PET-OMAD-S (machine-learned potential) predicts that marcasite-type FeSe2 (Pnnm) (+3% biaxial strain in the (010) plane) has a κl,avg (300 K) of 18.07 W/m-K and a directionally averaged lattice thermal conductivity at 300 K without isotope scattering of 20.70 W/m-K. In the lab, unstrained FeSe2 (Pnnm) shows a thermal conductivity of 7.96 W/(m K) (polycrystal, 99.7% dense, 300 K, less the electrons' part, laser flash).

PET-OMAD-S (machine-learned potential) gives zinc telluride (ZnTe) (under biaxial strain of +0.75% in the (111) plane) a κl,avg (300 K) of 21.89 W/m-K, a lattice thermal conductivity perpendicular to the c axis at 300 K of 20.99 W/m-K, a κL along the c axis at 300 K of 23.69 W/m-K and a directionally averaged lattice thermal conductivity at 300 K without isotope scattering of 22.76 W/m-K. When unstrained ZnTe (F-43m) is measured, the thermal conductivity is 18 W/(m K) (300 K). When unstrained ZnTe (cubic, F-43m) is measured, the thermal conductivity is 0.18 W/(cm K), or 18 W/(m K) (300 K).